{"formula": "BaNaAs", "sg": "#62", "xc": "an optimally tuned hybrid (PBE-based)", "tuned share of exact exchange at short range [%]": 29.8, "spread of the Wannier function that it's tuned on [Å²]": 3.97}
{"formula": "BiCaF7", "sg": "#63", "xc": "r2SCAN meta-GGA", "density [g/cm³]": 3.85, "energy above competing phases [meV/atom]": -31, "cohesive energy [eV/atom]": 3.91}
{"formula": "PbSbO2I", "sg": "#63", "xc": "HSE06 hybrid DFT", "computed band gap [eV]": 2.51, "lab value": "PbSbO2I (alloy, I4/mmm): band gap 2.48 eV (UV/Vis diffuse reflectance)"}
{"formula": "Mn2YLaO6", "sg": "#146", "case": "start: HSE06", "xc": "G0W0@HSE06", "band gap by G0W0 from HSE06 [eV]": 0.62, "least direct gap within one spin by G0W0 from HSE06 [eV]": 0.87, "splitting of the conduction edge between the spins by G0W0 from HSE06 [eV]": 1.34, "splitting of the valence edge between the spins by G0W0 from HSE06 [eV]": 3.06}
{"formula": "GaCsI3", "sg": "#221", "xc": "r2SCAN+rVV10", "net magnetic moment [μB per atom]": 0.00}
{"formula": "Gd2AuON", "sg": "I-4m2", "xc": "r2SCAN meta-GGA", "density [g/cm³]": 9.08, "energy above competing phases [meV/atom]": 233, "cohesive energy [eV/atom]": 5.73, "states at Fermi level [per eV per atom]": 0.11}
{"formula": "InNiNaF6", "sg": "#150", "xc": "r2SCAN+U", "computed band gap [eV]": 4.60}
{"formula": "AuNaO", "sg": "#139", "xc": "DFT (PBE)", "volume [Å³ per atom]": 17.7}
{"formula": "CrLiS2", "sg": "#227", "xc": "r2SCAN+rVV10", "formation energy [eV per atom]": -1.29}
{"formula": "SmCuO3", "sg": "Pnma", "xc": "r2SCAN meta-GGA", "formation energy [eV per atom]": -2.25}
{"formula": "AcNaF4", "sg": "#143", "xc": "r2SCAN meta-GGA", "bulk modulus [GPa]": 56}
{"formula": "CrCaRb2F6", "sg": "#109", "xc": "r2SCAN+U", "formation energy [eV per atom]": -3.30}
{"formula": "Ta2TiZnO8", "sg": "#3", "xc": "r2SCANh", "net magnetic moment [μB per atom]": 0.00}
{"formula": "Mn2Sr2O5", "sg": "#55", "xc": "r2SCAN meta-GGA", "volume [Å³ per atom]": 12.5, "lab value": "volume 12.58 Å³/atom (diffraction)"}
{"formula": "Cu2CaO2", "sg": "#141", "xc": "r2SCAN meta-GGA", "bulk modulus [GPa]": 92}
{"formula": "MgCu2S2", "sg": "#5", "xc": "r2SCAN meta-GGA", "volume [Å³ per atom]": 18.7}
{"formula": "NiFe2V", "sg": "#216", "xc": "r2SCAN meta-GGA", "formation energy [eV per atom]": 0.00}
{"formula": "NiO2H2", "sg": "#8", "xc": "r2SCAN+U+rVV10", "largest atomic moment [μB]": 1.69, "magnetisation [T]": 0.00, "lead of parallel spins over the best other order [meV per magnetic atom]": -20, "lab value": "NiO2H2 (beta, brucite type, P-3m1): ordered moment 2 μB (powder, for Ni, neutron diffraction)"}
{"formula": "MnAcGe", "sg": "#62", "xc": "r2SCAN meta-GGA", "net magnetic moment [μB per atom]": 0.00}
{"formula": "PtSbAs", "sg": "#31", "xc": "r2SCAN+rVV10", "net magnetic moment [μB per atom]": 0.00}
{"formula": "Fe3Cu5S6Cl2", "sg": "#217", "xc": "r2SCAN meta-GGA", "net magnetic moment [μB per atom]": 0.00}
{"formula": "OsV2Sc", "sg": "#225", "xc": "r2SCAN meta-GGA", "volume [Å³ per atom]": 15.3}
{"formula": "Pb2Cl3F", "sg": "#65", "xc": "HSE06 hybrid DFT", "computed least direct gap [eV]": 4.75, "density [g/cm³]": 5.28, "energy above competing phases [meV/atom]": 56}
{"formula": "P2S2I4", "sg": "#12", "xc": "HSE06 hybrid DFT", "computed least direct gap [eV]": 2.22}
{"formula": "Cs2NaInH6", "sg": "R-3m", "xc": "G0W0 with the Bethe-Salpeter equation (from r2SCAN)", "energy of the lowest direct exciton by G0W0 and the Bethe-Salpeter equation [eV]": 3.45, "computed binding energy of the exciton that the optical gap counts [eV]": 0.40}
{"formula": "UO2Cl2", "sg": "#139", "xc": "r2SCAN meta-GGA", "density [g/cm³]": 4.43, "energy above competing phases [meV/atom]": 75, "cohesive energy [eV/atom]": 5.30, "lab value": "UO2Cl2 (Pnma): density 5.4 g/cm³"}
{"formula": "rhombohedral BiBaO3", "sg": "#148", "xc": "r2SCANh", "volume [Å³ per atom]": 16.4, "lab value": "volume 16.52 Å³/atom (diffraction)"}
{"formula": "Mn2Li2OTe2", "sg": "#11", "xc": "r2SCAN meta-GGA", "net magnetic moment [μB per atom]": 0.00}
{"formula": "Pd3Sc3GeAs2", "sg": "#189", "xc": "r2SCAN meta-GGA", "density [g/cm³]": 7.32, "energy above competing phases [meV/atom]": 12, "cohesive energy [eV/atom]": 4.93, "states at Fermi level [per eV per atom]": 0.41}
{"formula": "AcCl2F", "sg": "C2/m", "xc": "optB86b-vdW", "net magnetic moment [μB per atom]": 0.00}
{"formula": "VBrCl2", "sg": "#12", "xc": "r2SCAN+U", "formation energy [eV per atom]": -1.34}
{"formula": "Bi5TiDy3", "sg": "#193", "case": "compare: mixture", "xc": "RPBE against the same mixture", "energy in RPBE above the mixture of its competing phases [meV per atom]": 41}